First-principles data

Formula & Space group & Case & Theory & Remark & Result & measured \\
\hline
WVHfC$_2$ & R3m, #160 & - & PET-OMAD-S (machine-learned potential) & - & shear modulus (Hill average) 123.2 GPa; Young's modulus (Hill average) 314.4 GPa; elastic constant C11 422.4 GPa; elastic constant C12 114.8 GPa; elastic constant C13 153.7 GPa; elastic constant C33 421.0 GPa & - \\
Mn$_3$MgLi$_2$O$_8$ & R$\bar{3}$m, #166 & - & RPBE & - & net magnetic moment 0.64 μB/atom & Mn3MgLi2O8 (P4332): net moment 0.643 μB/atom (roughly, at 1.8 K, by magnetisation measurements, on a polycrystal) \\
Mn$_2$STe & P$\bar{6}$m2, #187 & [11$\bar{2}$0]–[0001] shear strain: +3.6% & HSE06 & - & largest spin moment on one atom 4.347 μB & - \\
Sb$_2$RuFeO$_6$ & C2/m, #12 & - & PBE & - & density of states within about 0.2 eV of the Fermi level 0.614 states/eV per atom; spin polarisation near the Fermi level -44.17 %; largest spin moment on one atom 3.274 μB & - \\
Cu$_2$Co & Fm$\bar{3}$m, #225 & - & r2SCAN & - & volume 14.1 Å³/atom & - \\
AlBAs$_2$ & Cm, #8 & - & PBEsol & - & volume 18.8 Å³/atom & - \\
HfIn$_2$SiO$_7$ & Cm, #8 & - & LDA & doubtful: it includes the strain energy of another functional's geometry & formation energy -2.71 eV/atom & - \\
BiSbTe$_3$ & R3m, #160 & - & PET-OMAD-S+D3(BJ) (machine-learned potential) & - & lowest optical phonon at the zone centre (negative if imaginary) 51.71 cm⁻¹ & - \\
C & - & ultrathin sheet & PBE+D3(BJ) & - & mean in-plane Young's modulus of the sheet 345.9 N/m & - \\
Zn$_2$CdP$_2$ & P$\bar{4}$2m, #111 & - & WC & - & formation energy 0.10 eV/atom & - \\
B2 RuAl & Pm-3m & +2% uniaxial strain along [111] & PET-OMAD-S (machine-learned potential) & - & volume 13.3 Å³/atom & unstrained RuAl (Pm-3m): volume 13.39 Å³/atom (diffraction) \\
CuCo$_5$ & P$\bar{6}$m2, #187 & +3% equibiaxial strain in (0001) & LDA & - & net magnetic moment 1.30 μB/atom & - \\
PbSrO$_3$ & Imma, #74 & - & PBE & - & formation energy -1.72 eV/atom & PbSrO3 (Pnma): formation enthalpy -949.4 kJ/mol, or -1.968 eV/atom (powder, 298.15 K, isoperibol solution calorimetry in 6M HCl) \\
Co$_2$LiO$_4$ & Imma, #74 & - & PBE+U & not the ground state & net magnetic moment 0.71 μB/atom & - \\
SbNiS$_3$ & C2/m, #12 & - & r2SCAN+rVV10 & - & formation energy -0.22 eV/atom & - \\
Sb & Pm-3m & at 0.5 GPa & RPBE & - & density of states at the Fermi level 0.496 states/eV per atom; mean Fermi velocity 15.81 10⁵ m/s & - \\
Gd$_2$Mg$_3$Ca$_3$ & R$\bar{3}$m, #166 & +2.4% equibiaxial strain in (0001) & PBEsol & - & calculated band gap 0.00 eV & - \\
SnZnTa$_2$ & Pmmm, #47 & - & PET-OMat-S (machine-learned potential) & without LO-TO splitting & highest zone-center phonon frequency 196 cm-1 & - \\
AlIn$_4$Sr$_5$ & P4/mmm, #123 & - & PBE & - & density of states within about 0.2 eV of the Fermi level 0.555 states/eV per atom & - \\
Sc2PBr2Cl & Pmmm & +1% biaxial strain in the (010) plane & PBE & - & volume 25.3 Å³/atom & - \\
AuNi$_3$ & R$\bar{3}$m, #166 & [1$\bar{1}$00]–[11$\bar{2}$0] shear strain: +1.5% & LDA & - & density of states within about 0.2 eV of the Fermi level 1.574 states/eV per atom; mean Fermi velocity 2.220 10⁵ m/s; spin polarisation near the Fermi level -75.77 %; largest spin moment on one atom 0.647 μB & - \\
CoAgNa$_2$O$_3$ & P$\bar{1}$, #2 & - & PBE+U & - & formation energy -1.24 eV/atom & - \\
ZrHf$_2$SiO$_8$ & I$\bar{4}$m2, #119 & +0.75% equibiaxial strain in (001) & vdW-DF-cx & - & calculated smallest direct gap 4.326 eV & - \\
TiTe$_2$ & Fd$\bar{3}$m, #227 & using the SnTe$_2$ cell parameters & PBEsol & - & calculated band gap 0.00 eV & unstrained TiTe2 (P-3m1): band gap 0 eV (metallic, no gap) \\